awaruite (FeNi$_3$) by optB86b-vdW => mean atomic volume 10.8 Å³ per atom [experimental value: volume 11.14 Å³/atom (diffraction)]
Ru4CeSb12 [Im-3] by LDA => orientation-averaged shear modulus G 63.7 GPa, isotropic Young's modulus 161 GPa, effective isotropic Poisson ratio 0.263, single-crystal elastic constant C11 230 GPa, single-crystal elastic constant C12 54.6 GPa, single-crystal elastic constant C13 54.6 GPa [experimental value: C11 155 GPa (filled skutterudite, single crystal, 4.2 K, ultrasonic phase comparison)]
Cs$_2$CO$_3$ [P2$_1$/c] by PBE0 => ΔE$_f$ -1.79 eV atom⁻¹ [experimental value: formation enthalpy -1139.7 kJ/mol, or -1.9687 eV/atom (298 K)]
Sr$_2$InNbO$_6$ [P2$_1$/c] by BLYP => optical dielectric constant 4.71
SrFe$_{12}$O$_{19}$ [P6$_3$/mmc] by LAK => μ$_{spin}$(Fe) 3.92 μB, μ$_{spin}$(O) 0.44 μB
CeVO4 [I41/amd] by r2SCAN => E$_{coh}$ 6.58 eV atom⁻¹
chalcopyrite ZnSiP$_2$ by HSE06+D3 => optical dielectric constant 8.84 [experimental value: electronic permittivity 9.68 (along c, 300 K, infrared reflectivity)]
ZB GaAs by r2SCAN+D3 => ΔE$_f$ -0.45 eV atom⁻¹ [experimental value: formation enthalpy -71 kJ/mol, or -0.368 eV/atom (298 K)]
1T-HfTe$_2$ [P-3m1] by HSE06+D3 => mean atomic volume 28.2 Å³ per atom
half-Heusler GdPdBi by PBEsol => μ$_{spin}$(Gd) 6.95 μB
Ba$_3$InS$_4$Cl [I4/mcm] by SCAN => unit cell dimension a 8.390 Å, unit-cell parameter c 14.468 Å [experimental value: a = 8.361, c = 14.381 Å (296 K, diffraction)]
Al3Pd2Sm [P6/mmm] by LAK => longitudinal wave velocity v$_l$ 5.42 km s⁻¹, shear-wave speed 3.07 km s⁻¹, T$_D$ 384 K
α-YAl$_3$ by PBE+D3 => mean atomic volume 18.9 Å³ per atom
alpha-KLuW$_2$O$_8$ by vdW-DF3-opt2 => ΔE$_f$ -2.73 eV atom⁻¹
Cs2HgSn3S8 [P212121] by HSE06 => ΔE$_f$ -0.70 eV atom⁻¹
chalcopyrite AgGaS$_2$ [I-42d] by PBE0 => theoretical lowest direct bandgap 2.91 eV [experimental value: band gap 2.73 eV]
Cs$_2$Hg$_6$S$_7$ [P4$_2$nm], on the r2SCAN+rVV10 structure by evGW0 => theoretical band gap 1.83 eV [experimental value: band gap 1.64 eV (direct)]
CsGeI$_3$ [R3m] by r2SCAN+rVV10 => theoretical band gap 0.83 eV [experimental value: band gap 1.6 eV]
B2 NiGa [Pm-3m] by revPBE => mean atomic volume 12.7 Å³ per atom [experimental value: volume 12.02 Å³/atom (diffraction)]
BaTe$_4$O$_9$ [C2/c] by r2SCANh (remark: of the electrons alone, at long wavelengths) => optical refractive index 1.97, Δn 0.179
Ti$_3$O$_5$(OH)$_2$ [C2/m], on the r2SCAN+rVV10 structure by HISS => theoretical lowest direct bandgap 5.62 eV [experimental value: Ti3O5(OH)2 (layered trititanate, C2/m): band gap 3.65 eV (nanostructure, UV-vis diffuse reflectance)]
Fe$_2$BP$_3$O$_{12}$ [P6$_3$/m] by B3LYP => μ$_{spin}$(Fe) 4.00 μB
orthorhombic LaGaO$_3$, on the r2SCAN structure by DD-RSH-CAM with spin-orbit coupling => theoretical lowest direct bandgap 6.55 eV [experimental value: band gap 4.4 eV]
Heusler Ni$_2$MnSn by rev-vdW-DF2 => net magnetic moment μ 1.00 μ_B/atom [experimental value: saturation moment per atom 1.012 μB (saturation magnetisation)]